compound & symmetry & case & method & remark & result & observed \\
\hline
rhombohedral ordered Cd$_{0.2}$Zn$_{0.8}$S$_{0.2}$Se$_{0.8}$ & R3m & - & DFT (r2SCAN) & - & wavenumber of the lowest-lying optical phonon at the Brillouin zone centre (negative if imaginary) 30.79 cm^-1; orientation-averaged phonon thermal conductivity at room temperature 6.383 W m⁻¹ K⁻¹; κ$_{lat}$ ⊥ c at room temperature 7.294 W m⁻¹ K⁻¹; average κ$_{L}$ at room temperature (isotopically pure) 6.575 W m⁻¹ K⁻¹ & - \\
monoclinic ordered Mg$_{0.5}$Cd$_{0.5}$Se$_{0.75}$Te$_{0.25}$ & Pm & - & SG4 & doubtful & ε(0) 9 & - \\
rhombohedral Tl$_{2}$BaAs$_{2}$ & R$\bar{3}$m & - & DFT-PBEsol & - & G$_{Hill}$ 21.86 GPa; VRH-averaged elastic modulus E 55.42 GPa; c$_{11}$ 74.72 GPa; c$_{12}$ 18.37 GPa; c$_{13}$ 26.41 GPa; c$_{33}$ 65.73 GPa & - \\
Mg2GeO4 & Imma & at 12 GPa & DFT (r2SCAN) & - & largest O–ligand distance in the first coordination shell 2.008 angstrom; relative volume variation -6.305 % & - \\
Ta3W & Cmcm & on the lattice of V3W & DFT-PBEsol & - & resistivity ρ at 300 K 5 μΩ cm & - \\
monoclinic Zn$_{4}$Mg$_{2}$S$_{3}$Se$_{3}$ & P2/m & - & DFT (r2SCAN) & - & average nearest-neighbor distance at the 6-coordinate Zn site 2.622 angstrom & - \\
tetragonal AlNb$_{2}$Hf & P4/mmm & - & DFT-PBEsol & - & (ρλ)_avg over directions 10.42 10⁻¹⁶ Ω m²; ρλ perpendicular to the c-axis 11.10 10⁻¹⁶ Ω m²; c-axis resistivity–mean free path product 9.293 10⁻¹⁶ Ω m²; polycrystalline Poisson's ratio ν (Hill average) 0.312 & - \\
Li2InGaO4 & I-4 & at 3 GPa & DFT (LDA) & - & computed minimum direct band gap 2.343 eV & - \\
monoclinic ZrHfPbBaO$_{6}$ & Cm & - & DFT (r2SCAN) & - & average distance d$_{avg}$ from Hf to the 6 nearest atoms 2.089 angstrom; average distance d$_{avg}$ from Zr to the 6 nearest atoms 2.109 angstrom & - \\
Hf4AuGeC2 & P-6m2 & - & PET-OMAD-S (machine-learned potential) & without LO-TO splitting & highest-frequency Γ mode without LO–TO splitting 584 cm^-1 & - \\
AlIn3Sb2Bi2 & Fmm2 & - & PET-OMat-S (machine-learned potential) & - & G$_{Hill}$ 17.03 GPa; VRH-averaged elastic modulus E 44.00 GPa; frequency of the highest optical mode at Γ in the computed cell 268.6 cm^-1; excess enthalpy over a mechanical mixture of P$\bar{4}$m2 In$_{2}$SbBi and P$\bar{4}$m2 Al$_{2}$SbBi 4.406 meV/atom; polycrystalline Poisson's ratio ν (Hill average) 0.292; longitudinal sound velocity v$_{l}$ (polycrystalline) 3.145 km/s & - \\
low cristobalite (SiO$_{2}$) & - & +1% biaxial strain in the (100) plane & non-SCC DFTB (tight binding) & - & mean atomic volume 14 Å3/atom & unstrained SiO2 (P41212): volume 14.11 Å³/atom (10 K, diffraction) \\
CoNiGe4 & R-3m & at 2.5 GPa & DFT-PBEsol & - & mean atomic volume 15 Å3/atom & - \\
3C-GeC & - & - & PBEsol+SOC & doubtful: it includes the strain energy of another functional's geometry & relative energy E$_{rel}$ (reference: R3m structure) -0.06 meV/atom & - \\
tetragonal Sc$_{2}$Sr$_{3}$O$_{7}$ & I4/mmm & on the lattice of Ba3Sc2O7 & r2SCAN+rVV10 & - & DOS near E$_{F}$ (about ±0.4 eV) 0.965 states/eV per atom & - \\
orthorhombic In$_{3}$Nb$_{2}$HfTi$_{6}$ & Cmmm & -2.4% biaxial strain in the (001) plane & DFT-PBEsol & - & computed electronic band gap 0.0 eV & - \\
PNO & I212121 & - & DFT (r2SCAN) & - & K$_{0}$ 58 GPa & PNO (alloy, I-42d): bulk modulus 71 GPa (X-ray diffraction in a diamond anvil cell to 48 GPa) \\
W2IrRh & P4/mmm & - & revTPSS & - & DOS near E$_{F}$ (about ±0.2 eV) 0.442 states/eV per atom; mean Fermi speed 7.385 10⁵ m/s & - \\
HfNbMo6 & P4/mmm & - & DFT (r2SCAN) & - & DOS near E$_{F}$ (about ±0.2 eV) 0.585 states/eV per atom & - \\
K3HCl2 & P-3m1 & -1.5% uniaxial strain along [11-20] & hybrid DFT (HSE06) & - & computed electronic band gap 4.7 eV & - \\
Ta2WRu2 & I4mm & - & DFT-PBEsol & - & formation enthalpy -0.1 eV atom⁻¹ & - \\
tetragonal AuLa$_{2}$LiO$_{2}$Se$_{2}$ & P$\bar{4}$m2 & - & DFT (r2SCAN) & - & mean atomic volume 19 Å3/atom & - \\
trigonal BiVBaO$_{6}$ & P312 & - & hybrid DFT (HSE06) & - & computed electronic band gap 2.2 eV & - \\
rhombohedral ordered InP$_{0.875}$As$_{0.125}$ & R3m & - & DFT-PBEsol & - & mean atomic volume 26 Å3/atom & - \\